Simulation summary

At the r2SCAN meta-GGA level, Cs4(CN)Cl3 (space group Aem2) shows a shear modulus G of 9 GPa and a Young's modulus (Y) of 22 GPa. According to diffusion Monte Carlo on cohesion (with LDA's fixed nodes), zinc-blende boron phosphide (space group F$\bar{4}$3m) has a DMC cohesive energy of 5.17 eV atom⁻¹. In experiments on it, the cohesive energy is 5.14 eV per atom (with the zero-point energy taken out). At the PBEsol+DMFT at 600 K with a fixed double counting, paramagnetic level, Fe1 Ge1 Nb1 (space group Pnma) (double counting: fixed, bands: pbesol, kelvin: 600) shows a DMFT gap in the paramagnetic phase of 0.0 eV, a DMFT mass enhancement 1/Z of 3.33, a DMFT electronic specific heat coefficient per formula unit of 44.9 mJ/(mol K²), a largest long-lived local moment of the paramagnet along a single axis from dynamical mean-field theory of 1.40 μ_B and a largest instantaneous local magnetic moment along one axis from DMFT of 2.13 μ_B. At the r²SCAN+rVV10 level, Ba1 In1 Sc1 Te4 (space group I$\bar{4}$) shows a net magnetization of 0.00 μ_B/atom.